DFT-r2SCAN gives Co8Ni23Os [P4/mmm] a volume of 10.8 Å³/atom.

DFT-r2SCAN predicts that Ge32SbSe31 [Pm-3m] has a volume of 22.2 Å³/atom.

optB86b-vdW predicts that monoclinic PbS3 [No. 11] has a volume of 25.3 Å³/atom.

DFT (LDA) gives trigonal Zr3C2N [No. 164] a volume of 12.2 Å³/atom.

When Zn3(PO4)2 (C2/c) is measured, the volume is 12.80 Å³/atom (diffraction). DFT-r2SCAN gives β-Zn3(PO4)2 [P21/c] a volume of 11.7 Å³/atom.

r2SCAN+rVV10 predicts that orthorhombic Cs2NaAlP2 [No. 72] has a volume of 28.4 Å³/atom.

HSEsol predicts that rhombohedral CaHgO2 [No. 166] has a volume of 16.8 Å³/atom.

DFT-r2SCAN predicts that triclinic Sc17Ir6ReO36 [No. 1] has a volume of 11.7 Å³/atom.